First-principles data

formula & symmetry & case & method & remark & result & lab value \\
\hline
SrCr$_2$Ta$_2$O$_9$ & Aea2 & - & PBE+U & - & highest spin moment of any atom 2.990 Bohr magnetons & - \\
B20 CoSi & P213 & - & DFT (r2SCAN) & - & Hill-averaged shear modulus G$_H$ 133.2 GPa; Young's modulus (Voigt–Reuss–Hill average) 338.7 GPa; elastic modulus C$_{11}$ 420.1 GPa; elastic modulus C$_{12}$ 161.0 GPa; elastic modulus C$_{44}$ 135.6 GPa; Poisson's ratio (Hill) 0.272 & C11 = 354.3 GPa (single crystal, 6.5 K, sound velocities), C12 = 131.3 GPa (single crystal, 300 K), C44 = 118.5 GPa (single crystal, 6.5 K, sound velocities) \\
Ti$_2$Se$_3$Te & P3m1 & - & PBE+D3(BJ) & - & total DOS at the Fermi energy 0.484 states/eV per atom & - \\
GeSi$_2$N$_4$ & Cc & uniaxially strained by -2.4% along [010] & GFN1-xTB (tight binding) & - & calculated E$_g$ 3.67 eV & - \\
WMoS$_4$ & - & 2D sheet & DFT-PBEsol & - & ionization potential (IP) 5.69 eV & - \\
BaLaFe$_2$O$_5$ & Pmma & - & PBE+U & - & unit-cell parameter a 8.248 Å; cell parameter along the b axis 3.977 Å; unit-cell parameter c 7.809 Å & - \\
Hf$_2$ZrTiN$_4$ & Cmmm & - & DFT (r2SCAN) & - & N(E) within ~0.2 eV of E$_F$ 0.338 states/eV per atom & - \\
SrCdF4 & P4/mmm & - & DFT-PBEsol & without LO-TO splitting & highest optical phonon frequency at Γ 380 cm^-1 & - \\
Co$_2$B (dicobalt boride) & I4/mcm & biaxial ε$_∥$ = +3%, (001) plane & SevenNet-0 (machine-learned potential) & - & energy difference ΔE with respect to the unstrained lattice 15.03 meV atom⁻¹; average in-plane stress (tensile positive) 8.509 GPa & - \\
Sc$_3$GaO$_6$ & R3 & biaxial ε$_∥$ = +3%, (11$\bar{2}$0) plane & DFT (r2SCAN) & - & reciprocal of the direction-averaged inverse hole effective mass 1.306 m_0; energy difference ΔE with respect to the unstrained lattice 17.26 meV atom⁻¹; average in-plane stress (tensile positive) 8.086 GPa & - \\
GaSBr & - & sheet & PBEsol+SOC & - & conduction band minimum below the vacuum level 4.86 eV & - \\
Zn$_2$HgSeTe$_2$ & I$\bar{4}$m2 & - & Stillinger-Weber (force field) & without LO-TO splitting & highest optical phonon frequency at Γ 304 cm^-1 & - \\
W4S3Se5 & Cm & +3% uniaxial strain along [010], other dimensions held & PBE+D3(BJ) & - & nearest-neighbor distance averaged over all atoms 2.461 Å; minimum first-shell distance around Se 2.523 Å; longest center-to-vertex distance in the Se coordination polyhedron 2.549 Å & - \\
Fe$_4$Co$_3$Pt & Cmmm & uniaxially strained by +1% along [010] & DFT-PBEsol & - & cell volume per atom 11.7 Å³/atom & - \\
LaTi$_2$BiO$_6$ & R32 & biaxial ε$_∥$ = +1.6%, (0001) plane & SevenNet-l3i5 (machine-learned potential) & - & energy difference ΔE with respect to the unstrained lattice 4.306 meV atom⁻¹; average in-plane stress (tensile positive) 3.453 GPa & - \\
InBSb$_2$ & P3m1 & - & PET-OMat-S (machine-learned potential) & - & elastic modulus C$_{44}$ 18.75 GPa & - \\
In$_3$Bi & Fm$\bar{3}$m & lattice parameters set to Li$_3$Bi values & DFT-PBE & - & min. optical phonon freq. at Γ (imag. as negative) 138.2 cm^-1 & - \\
MnWSb$_2$ & P$\bar{3}$m1 & - & LAK & - & highest spin moment of any atom 3.762 Bohr magnetons & - \\
Li$_2$O (lithium oxide) & Fm$\bar{3}$m & under 4 GPa pressure & PET-MAD-S 1.6 (machine-learned potential) & - & cell volume per atom 7.6 Å³/atom & Li2O (Fm-3m) at ambient pressure: volume = 8.19 Å³/atom (diffraction) \\
MgAgPO4 & Cmcm & - & DFT-PBEsol & - & heat of formation -2.06 eV/atom & - \\
CuZn3O4 & Amm2 & - & MACE-MPA-0 (machine-learned potential) & - & min. optical phonon freq. at Γ (imag. as negative) 73.39 cm^-1 & - \\
MoWSe$_4$ & P$\bar{3}$m1 & uniaxially strained by +1.2% along [11$\bar{2}$0] & MACE-MPA-0+D3(BJ) (machine-learned potential) & - & energy difference ΔE with respect to the unstrained lattice 1.586 meV atom⁻¹; uniaxial stress (tension positive) 2.021 GPa & - \\
Ge$_3$As$_4$ & I$\bar{4}$3d & biaxial ε$_∥$ = -1.6%, (001) plane & DFT-PBEsol & - & min. optical phonon freq. at Γ (imag. as negative) 38.03 cm^-1 & - \\
InBNSb & P3m1 & - & rev-vdW-DF2 & - & N(E) within ~0.2 eV of E$_F$ 0.311 states/eV per atom & - \\
Mo$_3$Al$_5$ & P4/mmm & +4.5% [110]/[001] shear strain & EAM (force field) & - & energy difference ΔE with respect to the unstrained lattice 3.215 meV atom⁻¹; σ$_{shear}$ 1.327 GPa & - \\
hcp iron & P6$_3$/mmc & uniaxially strained by +1.5% along [11$\bar{2}$0] & AM05 & doubtful & N(E) within ~0.2 eV of E$_F$ 1.256 states/eV per atom; average v$_F$ 3.583 10⁵ m/s & - \\
PbCo$_2$ZrO$_6$ & P4/mmm & lattice parameters set to BaCo$_2$ZrO$_6$ values & DFT-PBEsol & doubtful & net magnetization 0.03 μ_B/atom & - \\
FePS$_3$ (iron phosphorus trisulfide) & C2/m & biaxial ε$_∥$ = +2.25%, (001) plane & DFT (LDA) & - & highest spin moment of any atom 3.522 Bohr magnetons & unstrained FePS3 (monoclinic layered, C2/m): ordered moment = 4.52 μB (single crystal, for Fe, 2 K, single-crystal neutron diffraction) \\
RuSi & F-43m & - & DFT (r2SCAN) & - & heat of formation 0.26 eV/atom & RuSi (phase not stated): formation enthalpy = -67 kJ/mol (298 K) \\
AlB2-type BaGa2 & P6/mmm & - & DFT-PBE & - & N(E) within ~0.2 eV of E$_F$ 0.673 states/eV per atom; average v$_F$ 3.160 10⁵ m/s & - \\
rock-salt LiCl & Fm-3m & +2.4% biaxial strain in the (110) plane & rSCAN & doubtful & reciprocal of the direction-averaged inverse hole effective mass 1.171 m_0 & - \\
AgZn & Pm-3m & on the lattice of MnZn & PET-OMat-S (machine-learned potential) & - & incompressibility 207 GPa & - \\